Compound  Space group  Case  Theory  Remark  Result  experiment
tetragonal CdNaP  P4/nmm  -  DFT (PBEsol)  -  enthalpy of formation -0.3 eV/atom  -
rhombohedral Cd2S4Se3Zn5  R3m  -  PET-OMAD-S (machine-learned potential)  -  Hill shear modulus 25.21 GPa; aggregate Young's modulus Y (VRH) 66.86 GPa; C11 96.55 GPa; C12 48.32 GPa; C13 41.26 GPa; C33 123.1 GPa  -
trigonal HfPt4Se9Te  P3m1  -  BEEF-vdW  -  density of electronic states g(E) within roughly 0.4 eV on either side of the Fermi level 0.221 states/eV per atom  -
monoclinic Cd2Rb2SnTe4  C2/m  -  DFT (r2SCAN)  without LO-TO splitting  highest phonon wavenumber at q = 0 (without LO–TO splitting) 162 cm^-1  -
aluminum arsenide  -  ε_biax = -0.75% in the (001) plane  DFT-LDA  -  average volume per atom 22 A^3/atom  unstrained AlAs (F-43m): volume 22.67 Å³/atom (diffraction)
rhombohedral O6SiSnZn2  R3  ε_biax = +3.6% in the (11-20) plane  hybrid DFT (HSE06)  -  computed smallest direct gap 3.425 eV  -
L12 AgPd3  -  -  DFT (r2SCAN)  -  computed bandgap energy 0.0 eV  -
Li2SnGeSe3S  Cm  -  DFT (PBEsol)  -  Debye temperature from elastic constants 215.0 K  -
monoclinic AgCsKSb  P21/m  (001) biaxial strain, ε∥ = -3.6%, ε⊥ = 0  DFT (r2SCAN)  -  frequency of the lowest Γ-point optical mode (negative values denote imaginary frequencies) 45.91 cm^-1  -
tetragonal GeHfRu4Zn2  P4/mmm  -  HSEsol  -  density of electronic states g(E) within roughly 0.2 eV on either side of the Fermi level 0.642 states/eV per atom  -
tetragonal CdPt  P4/nmm  -  WC  -  computed bandgap energy 0.0 eV  -
D03 Mg3Y  -  -  optB88-vdW  -  enthalpy of formation -0.1 eV/atom  -
orthorhombic Sc2Te4Ti  Cmmm  lattice fixed to that of Sc2HfTe4  DFT (PBEsol)  -  magnetic moment per atom 0.1 μB per atom  -
tetragonal CdScZnZr  I4/mmm  -  hybrid DFT (HSE06)  -  enthalpy of formation -0.2 eV/atom  -
YZrPb  P4/nmm  -  OFR2  -  average volume per atom 26 A^3/atom  -
MgZnO2  Pmn21  +1.6% biaxial strain in the (001) plane  PBEsol on HSE06 bands with spin–orbit coupling  -  direction-averaged μe at 300 K 233.6 cm2/V·s; 300 K electron mobility averaged within the strain plane 247.3 cm2/V·s; out-of-plane electron mobility at 300 K under in-plane strain 206.3 cm2/V·s  -